Calculated properties

VRu₂HfN₄ (space group P3m1) | r2SCAN | density: 9.865 g cm⁻³ | mean nearest-neighbour distance: 2.058 Å | lattice parameter a: 2.894 Å | lattice parameter c: 11.31 Å | mean bond length between the Hf site and its 6 nearest neighbours: 2.271 Å
LaSnO2Br (space group I4mm) | r2SCAN | density: 5.824 g cm⁻³ | mean nearest-neighbour distance: 2.501 Å | lattice parameter a: 4.032 Å | lattice parameter c: 12.96 Å | mean bond length between the Sn site and its 4 nearest neighbours: 2.285 Å
BaSrCu₃O₅ (space group C2/m), C2/m order with 100% unlike pairs | r2SCAN | density: 5.824 g cm⁻³ | mean nearest-neighbour distance: 2.063 Å | lattice parameter a: 7.888 Å | cell parameter along the b axis: 7.350 Å | lattice parameter c: 9.947 Å | β (conventional cell): 101.4 °
chromous sulfide (space group P6₃/mmc) | r2SCAN (remark: not the ground state) | density: 4.176 g cm⁻³ | mean nearest-neighbour distance: 2.557 Å | lattice parameter a: 3.578 Å | lattice parameter c: 6.029 Å | mean bond length between the Cr site and its 6 nearest neighbours: 2.557 Å [observed: density 4.85 g/cm³ (hexagonal), a = 3.469, c = 5.786 Å (polycrystal, 295 K, X-ray powder diffraction)]
ordered Rb₀.₅Na₀.₅BiTi₂O₆ (space group Amm2) | HSE06 | density: 5.606 g cm⁻³ | mean nearest-neighbour distance: 1.954 Å | lattice parameter a: 7.581 Å | cell parameter along the b axis: 7.559 Å | lattice parameter c: 9.407 Å | mean bond length between the Rb site and its 12 nearest neighbours: 2.964 Å
rhombohedral lanthanum iron oxide, +2% uniaxial strain along [11-20] | r2SCAN | density: 6.542 g cm⁻³ | mean nearest-neighbour distance: 2.095 Å | mean lateral strain ε_lat: -0.543 % [observed: unstrained LaFeO3 (orthorhombic, Pnma): density 6.63 g/cm³]
Ir₈Ag (space group I4/mmm) | PBEsol | density: 21.17 g cm⁻³ | mean nearest-neighbour distance: 2.664 Å | lattice parameter a: 8.191 Å | lattice parameter c: 3.848 Å | average distance from the Ir site to the atoms in its nearest-neighbour shell: 2.843 Å
CsTlIn₂Cl₄ (space group P2/m) | PBEsol | density: 4.388 g cm⁻³ | mean nearest-neighbour distance: 3.176 Å | lattice parameter a: 7.880 Å | cell parameter along the b axis: 4.575 Å | lattice parameter c: 7.897 Å | β (conventional cell): 109.6 °
MgK₂SiSe₄ (space group I4̄2m) | PBEsol | density: 2.992 g cm⁻³ | mean nearest-neighbour distance: 2.543 Å | lattice parameter a: 5.732 Å | lattice parameter c: 15.08 Å | mean bond length between the K site and its 4 nearest neighbours: 3.133 Å
Cd5Pb2Se7 (space group R3m) | r2SCAN | density: 5.735 g cm⁻³ | mean nearest-neighbour distance: 2.696 Å | lattice parameter a: 4.368 Å | lattice parameter c: 80.39 Å | mean bond length between the Pb site and its 4 nearest neighbours: 2.955 Å
RbTe₃ (space group C2/m) | PBEsol | density: 4.387 g cm⁻³ | mean nearest-neighbour distance: 3.043 Å | lattice parameter a: 17.86 Å | cell parameter along the b axis: 5.784 Å | lattice parameter c: 6.970 Å | β (conventional cell): 100.0 °
SrLaCu₂In₁₂ (space group I4/mmm) | r2SCAN | density: 7.056 g cm⁻³ | mean nearest-neighbour distance: 2.884 Å | lattice parameter a: 6.770 Å | lattice parameter c: 17.78 Å | mean bond length between the In site and its 5 nearest neighbours: 2.862 Å
VSeTe (space group P3̄m1) | r2SCAN+D3(BJ) | density: 6.214 g cm⁻³ | mean nearest-neighbour distance: 2.601 Å | lattice parameter a: 3.470 Å | lattice parameter c: 26.40 Å | mean bond length between the V site and its 6 nearest neighbours: 2.601 Å
ordered Ga₀.₆₂₅Al₀.₃₇₅P (space group Amm2) | r2SCAN | density: 3.455 g cm⁻³ | mean nearest-neighbour distance: 2.363 Å | lattice parameter a: 3.862 Å | cell parameter along the b axis: 15.44 Å | lattice parameter c: 10.92 Å | mean bond length between the P site and its 4 nearest neighbours: 2.364 Å
silver indium ditelluride (space group P3m1) | PBEsol | density: 5.973 g cm⁻³ | mean nearest-neighbour distance: 2.739 Å | lattice parameter a: 4.559 Å | lattice parameter c: 7.383 Å | mean bond length between the Te site and its 4 nearest neighbours: 2.797 Å [observed: AgInTe2 (chalcopyrite, I-42d): density 6.05 g/cm³ (298 K)]
MoCu2 (space group I4/mmm) | r2SCAN | density: 9.605 g cm⁻³ | mean nearest-neighbour distance: 2.547 Å | lattice parameter a: 2.619 Å | lattice parameter c: 11.25 Å | mean bond length between the Cu site and its 12 nearest neighbours: 2.610 Å
VFeAs₂ (space group Pmc2₁) | r2SCAN | density: 7.184 g cm⁻³ | mean nearest-neighbour distance: 2.398 Å | lattice parameter a: 3.368 Å | cell parameter along the b axis: 6.118 Å | lattice parameter c: 5.759 Å | mean bond length between the Fe site and its 10 nearest neighbours: 2.655 Å
LaZrPt₂Ge₂ (space group P3̄m1) | r2SCAN | density: 10.51 g cm⁻³ | mean nearest-neighbour distance: 2.711 Å | lattice parameter a: 4.369 Å | lattice parameter c: 7.319 Å | mean bond length between the Pt site and its 7 nearest neighbours: 2.744 Å
ordered Hf₀.₅Zr₀.₅SiO₄ (space group Cm) | r2SCAN | density: 5.212 g cm⁻³ | mean nearest-neighbour distance: 1.746 Å | lattice parameter a: 12.18 Å | cell parameter along the b axis: 3.731 Å | lattice parameter c: 6.913 Å | β (conventional cell): 113.0 °
Ta₂MoCo₉ (space group R3m) | r2SCAN | density: 11.89 g cm⁻³ | mean nearest-neighbour distance: 2.458 Å | lattice parameter a: 5.086 Å | lattice parameter c: 18.48 Å | mean bond length between the Mo site and its 12 nearest neighbours: 2.537 Å
Ti₂NbSnS₈ (space group P2/m) | r2SCAN+D3(BJ) | density: 3.858 g cm⁻³ | mean nearest-neighbour distance: 2.444 Å | lattice parameter a: 5.769 Å | cell parameter along the b axis: 3.459 Å | lattice parameter c: 12.16 Å | β (conventional cell): 90.11 °
Ni₅Au₂Sn (space group I4/mmm) | PBEsol | density: 12.79 g cm⁻³ | mean nearest-neighbour distance: 2.574 Å | lattice parameter a: 3.875 Å | lattice parameter c: 13.94 Å | mean bond length between the Au site and its 12 nearest neighbours: 2.687 Å
La₄PTe₃ (space group I4/mmm) | r2SCAN | density: 6.145 g cm⁻³ | mean nearest-neighbour distance: 3.096 Å | lattice parameter a: 6.397 Å | lattice parameter c: 12.80 Å | shortest interatomic distance involving La: 2.924 Å
LaAu₂Sn (space group R3̄m) | PBEsol | density: 11.91 g cm⁻³ | mean nearest-neighbour distance: 3.087 Å | lattice parameter a: 5.041 Å | lattice parameter c: 12.38 Å | mean bond length between the La site and its 8 nearest neighbours: 3.090 Å
SnGe2C2 (space group Imm2) | r2SCAN | density: 5.916 g cm⁻³ | mean nearest-neighbour distance: 2.121 Å | lattice parameter a: 3.519 Å | cell parameter along the b axis: 3.527 Å | lattice parameter c: 26.05 Å | mean bond length between the C site and its 4 nearest neighbours: 2.017 Å
CoPd₇Si₂ (space group I4/mmm) | r2SCAN | density: 9.579 g cm⁻³ | mean nearest-neighbour distance: 2.488 Å | lattice parameter a: 3.928 Å | lattice parameter c: 19.33 Å | average distance from the Pd site to the atoms in its nearest-neighbour shell: 2.649 Å
Y₂N (space group P6₃mc) | r2SCAN | density: 5.036 g cm⁻³ | mean nearest-neighbour distance: 2.421 Å | lattice parameter a: 3.516 Å | lattice parameter c: 11.82 Å | mean bond length between the Y site and its 3 nearest neighbours: 2.429 Å
Sc₂FeC₂ (space group C2/m) | r2SCAN | density: 4.230 g cm⁻³ | mean nearest-neighbour distance: 2.023 Å | lattice parameter a: 10.28 Å | cell parameter along the b axis: 4.683 Å | lattice parameter c: 6.310 Å | β (conventional cell): 118.7 °
In8P3Sb5 (space group Cm), Cm order with 29% unlike pairs | r2SCAN | density: 5.359 g cm⁻³ | mean nearest-neighbour distance: 2.693 Å | lattice parameter a: 14.75 Å | cell parameter along the b axis: 4.469 Å | lattice parameter c: 15.48 Å | β (conventional cell): 100.2 °
Mn₇Al₂ (space group P3̄m1) | PBEsol (remark: doubtful) | density: 7.261 g cm⁻³ | mean nearest-neighbour distance: 2.358 Å | lattice parameter a: 3.975 Å | lattice parameter c: 7.330 Å | average distance from the Mn site to the atoms in its nearest-neighbour shell: 2.495 Å
Mn₆FeGaO₂ (space group Fm3̄m) | PBEsol (remark: doubtful: the run may have ended in a false, metastable or unconverged electronic or spin state) | density: 7.145 g cm⁻³ | mean nearest-neighbour distance: 2.079 Å | lattice parameter a: 7.679 Å | mean bond length between the O site and its 6 nearest neighbours: 1.920 Å
Cd₂FeO₃Cl (space group P4/nmm) | r2SCAN+D3(BJ) | density: 6.278 g cm⁻³ | mean nearest-neighbour distance: 2.155 Å | lattice parameter a: 3.820 Å | lattice parameter c: 13.20 Å | average distance from the Cd site to the atoms in its nearest-neighbour shell: 2.367 Å